Task: estimate the r2SCAN+rVV10 result for the (001) surface of LiPbI3 (P21/m).
Answer: surface energy 0.1 J/m2

Task: estimate the r2SCAN result for SrAu5 (P6/mmm).
Answer: bulk modulus B 103 GPa

Task: estimate the the study of doping limits (r2SCAN, against HSE06's band edges) result for ZnGaON (Pca21).
Answer: n-type Fermi-level pinning position below the conduction band edge -0.44 eV, p-type doping limit above the VBM 1.90 eV and min(n-type doping limit below CBM, p-type doping limit above VBM) -0.44 eV

Task: estimate the r2SCAN, against HSE06's band edges result for the Fe_Si defect in sillenite-type Bi12SiO20.
Answer: donor level below the CBM 2.35 eV, acceptor transition level relative to the valence band maximum 1.26 eV and energy separation between the deepest defect level and the nearest band edge 1.26 eV

Q: What does G0W0 from r2SCAN give for Mg5ZnO6 (C2/m)?
A: The offset of the lowest direct bandgap above the fundamental bandgap in one-shot GW before excitonic corrections is 0.44 eV.

Q: What does r2SCAN give for Bi6NpO12 (R-3)?
A: The formation energy per atom is -1.7 eV per atom.

Q: What does a hybrid's calculation of manganese's light (HSE06 ΔSCF on r2SCAN+U's structure, scaled to measurement) give for MgSb2O6 (P-31m)?
A: The Mn²⁺ emission energy is 2.209 eV.

Q: What does r2SCAN+rVV10 give for CoCdIn2 (P42/mnm)?
A: The bulk modulus B is 82 GPa.

Q: What does band alignment in G0W0 (on r2SCAN's bands) give for the (131) surface of Y5ScN6 (C2/m) (atoms: as cut)?
A: The E_vac − E_VBM at the G0W0 level is 4.32 eV and the G0W0 electron affinity is 3.20 eV.

Q: What does r2SCAN give for ScRh2Sn2 (101) (Pmmn)?
A: The surface energy is 1.2 J/m2.

Task: estimate the r2SCANh result for Cu3AsSe2S2 (C2).
Answer: V/N 20 Å³ per atom

Task: estimate the r2SCAN result for the (112) surface of TbPdGa2 (Cmcm).
Answer: surface energy 1.3 J/m2

Q: What does r2SCAN give for YPt4In4 (10-10) (P63/mmc)?
A: The surface energy is 1.2 J/m2.

Task: estimate the r2SCAN result for ordered BeGe0.5Si0.5P2 (I-4).
Answer: V/N 17 Å³ per atom

Q: What does a search for surface states (r2SCAN+rVV10) give for ordered In0.25Ga0.75N (Cm) (remark: may differ on a face or cut of like energy)?
A: The calculated extension of empty surface states into the gap from the conduction band edge is 0.21 eV, the calculated in-gap extent of occupied surface states above the bulk VBM is 0.50 eV and the calculated energy range of the band gap covered by surface states is 0.71 eV.

Q: What does r2SCAN give for BaMg4Ge3 (P4/mmm)?
A: The G is 45 GPa and the elastic modulus is 105 GPa.